Calculated properties

Compound & Symmetry & Functional & Volume [Å³ per atom] & measured \\
\hline
cubic NbCr$_4$Ga & F$\bar{4}$3m, cubic & DFT-r2SCAN & 13.1 & - \\
monoclinic Na$_2$YIO$_6$ & P2$_1$/c, monoclinic & DFT-r2SCAN & 12.6 & - \\
CsAlCl4 & Pnma & r²SCAN+rVV10 & 31.1 & volume 32.35 Å³/atom (diffraction) \\
cubic Rb$_4$NaNp$_3$O$_{12}$ & Im$\bar{3}$m, cubic & DFT-r2SCAN & 16.2 & - \\